Calculated properties

Task: estimate the DFT (r2SCAN) result for the AcRuSi$_{3}$(100) surface in #107.
Answer: work function 3.75 eV

Task: estimate the DFT (r2SCAN) result for Rh$_{6}$TlSb$_{4}$ in #187.
Answer: density 10.82 g/cm³, energy above competing phases 51 meV/atom, cohesive energy 4.44 eV/atom and states at Fermi level 0.45 per eV per atom

Task: estimate the VASP (PBEsol with hybrid band edges) result for lithium-doped ZnTe with a dopant concentration of 10^16 cm⁻³, annealed at 500 °C after growth at 500 °C, an anion share of 1 and a hydrogen partial pressure of 10^−1 bar.
Answer: log10 of the holes per cm³ 16.08, log10 of the compensating charge per cm³ 13.35 and supersaturation -0.656 eV

Task: estimate the HSE06+D3 result for Al$_{2}$Se$_{3}$ in #9 (NM calculation).
Answer: volume 23.7 Å³/atom
In the lab, Al2Se3 (Cc) shows a volume of 24.63 Å³/atom (diffraction).

Q: What does G0W0@r2SCAN (without spin-orbit coupling, for such light atoms) give for K$_{4}$O(SO$_{4}$) in #82?
A: The calculated least direct gap by G0W0 with spin-orbit coupling is 3.95 eV and the calculated excess of the least direct gap over the band gap by G0W0 with spin-orbit coupling is 0.00 eV.

Task: estimate the r2SCAN+rVV10 result for PbThF$_{6}$ in #11.
Answer: volume 13.9 Å³/atom

Task: estimate the DFT (r2SCAN) result for perovskite LaWN$_{3}$.
Answer: density 9.34 g/cm³, energy above competing phases -93 meV/atom and cohesive energy 6.47 eV/atom

Q: What does DFT (r2SCAN) give for chalcopyrite BeCN$_{2}$?
A: The bulk modulus is 332 GPa.